Compound	Space group	Theory	Result	lab value
zircon gadolinium orthovanadate	-	r2SCAN0	μ_spin(Gd) 6.92 Bohr magnetons	-
calcium metagermanate perovskite	Pnma, orthorhombic	revTPSS	effective isotropic shear modulus μ 108 GPa; isotropic Young's modulus 272 GPa; isotropic Poisson's ratio 0.255; elastic stiffness constant C11 314 GPa; elastic stiffness constant C12 114 GPa; elastic stiffness constant C13 112 GPa	shear modulus = 109.5 GPa (ultrasonic interferometry with synchrotron X-rays)
Mn3Ta2O8	I41/a, tetragonal	vdW-DF-cx	μ_spin(Mn) 4.06 Bohr magnetons	-
trirhenium nonachloride	R-3m, rhombohedral	r2SCAN+D4	ΔH_f -0.9 eV/atom	formation enthalpy = -264 kJ/mol (298 K)
ilmenite nickel titanium trioxide	-	vdW-DF2	a-axis lattice constant 5.149 Å; unit-cell edge length c 14.140 Å	a = 5.03, c = 13.79 Å
zinc-blende mercury(II) telluride	-	LAK	a-axis lattice constant 6.718 Å	a = 6.44 Å (sphalerite)
La4FeSb2S10	Pbcm, orthorhombic	PBE+U	μ_spin(Fe) 3.29 Bohr magnetons	-
AlB2-type thorium disilicide	-	PBE0	ΔH_f -0.7 eV/atom	formation enthalpy = -174.1 kJ/mol, or -0.6015 eV/atom (hexagonal, 298 K)
corundum-type dirhodium trioxide	-	PBEsol	ΔH_f -0.7 eV/atom	Rh2O3 (phase not stated): formation enthalpy = -383 kJ/mol (298 K)
xenotime yttrium(III) phosphate	I41/amd, tetragonal	r2SCAN	a-axis lattice constant 6.904 Å; unit-cell edge length c 6.026 Å	a = 6.885, c = 5.982 Å
A15 V3Sn	-	HSE06	μ_spin(V) 2.00 Bohr magnetons	-
CoGa3	P42/mnm, tetragonal	vdW-DF-cx	average volume per atom 15 Å³/atom	volume = 15.60 Å³/atom (diffraction)